{"compound": "Al7PAs5Sb", "space_group": "R3m, #160", "method": "PET-OMAD-S (machine-learned potential)", "Hill shear modulus [GPa]": 34.47, "E_Hill [GPa]": 88.09, "Poisson's ratio (Hill)": 0.278, "estimated Vickers hardness (empirical correlation) [GPa]": 5.204, "polycrystalline P-wave velocity [km s⁻¹]": 5.546, "shear sound speed (polycrystalline) [km s⁻¹]": 3.076}
{"compound": "BaCaTi2O6", "space_group": "P4/mmm", "system": "-0.75% biaxial strain in the (001) plane", "method": "DFT (PBEsol)", "a [Å]": 3.889, "cell parameter along the c axis [Å]": 7.854, "ρ_calc [g cm⁻³]": 5.161, "average nearest-neighbor distance ⟨dNN⟩ [Å]": 2.094, "min. Ti–1NN distance [Å]": 1.899, "longest center-to-vertex distance in the Ti coordination polyhedron [Å]": 2.028}
{"compound": "Mo2WVSi8", "space_group": "I-4m2, #119", "method": "AM05", "average volume per atom [Å3/atom]": 13.0}
{"compound": "Ge5C3", "space_group": "P-43m, #215", "system": "-2% uniaxial deformation along [001]", "method": "PET-OMat-S (machine-learned potential)", "average volume per atom [Å3/atom]": 14.6}
{"compound": "AlGaCu", "space_group": "Fmmm, #69", "method": "DFT (PBEsol)", "a [Å]": 4.871, "unit-cell parameter b [Å]": 8.499, "cell parameter along the c axis [Å]": 8.503, "ρ_calc [g cm⁻³]": 6.048, "average nearest-neighbor distance ⟨dNN⟩ [Å]": 2.527, "min. Ga–1NN distance [Å]": 2.578}
{"compound": "silver(I) iodide", "space_group": "Fm-3m, #225", "method": "GLLB-SC", "average electron effective mass [mₑ]": 0.27, "expt.": "AgI (phase not stated): electron mass = 0.53 m_e (weighted average over directions)"}
{"compound": "tetragonal PbTiO3", "space_group": "P4mm", "method": "DFT (PBE)", "remark": "doubtful: it relaxed to a cell whose proportions differ from the given one's by over 8%", "average volume per atom [Å3/atom]": 13.7, "expt.": "volume = 12.66 Å³/atom (90 K, diffraction)"}
{"compound": "WSiC2", "space_group": "R3m, #160", "system": "+0.75% uniaxial deformation along [0001]", "method": "PET-OMAD-S (machine-learned potential)", "average volume per atom [Å3/atom]": 11.5}
{"compound": "AlGaYN3", "space_group": "Cm, #8", "system": "-1.5% uniaxial deformation along [100]", "method": "DFT (PBEsol)", "average electron effective mass [mₑ]": 0.68}
{"compound": "rutile-type ruthenium oxide", "system": "(001)-plane biaxial strain: +1.2%", "method": "DFT (PBEsol)", "strain component in the direction normal to (001) [%]": -0.918}
{"compound": "Nb4CP3", "space_group": "Pmmm, #47", "method": "DFT (PBE)", "computed bandgap [eV]": 0.00}
{"compound": "HgCdTe2", "space_group": "P3m1, #156", "system": "ordered P3m1 structure with 12% unlike-atom pairs", "method": "SCAN", "remark": "doubtful: it includes the strain energy of another functional's geometry", "energy per atom referenced to the P3m1-ordered phase with 38% unlike pairs [meV/atom]": -1.881}
{"compound": "Na3BiO4", "space_group": "Cmmm", "system": "-2.4% biaxial strain in the (001) plane", "method": "DFT (PBEsol)", "energy relative to the unstrained structure [meV/atom]": 7.248, "⟨σ∥⟩ (tension positive) [GPa]": -3.555}
{"compound": "tetranickel nitride", "space_group": "P-43m, #215", "method": "DFT (PBEsol)", "near-Fermi-level density of states (DOS, window half-width ≈ 0.2 eV) [states/eV per atom]": 0.894}
{"compound": "AlInCu2O4", "space_group": "P-3m1, #164", "method": "r²SCAN+D3(BJ)", "average volume per atom [Å3/atom]": 11.6}
{"compound": "Hf2ZrTiO8", "space_group": "C222", "system": "+1.5% biaxial strain in the (001) plane", "method": "DFT (PBE)", "computed bandgap [eV]": 3.05}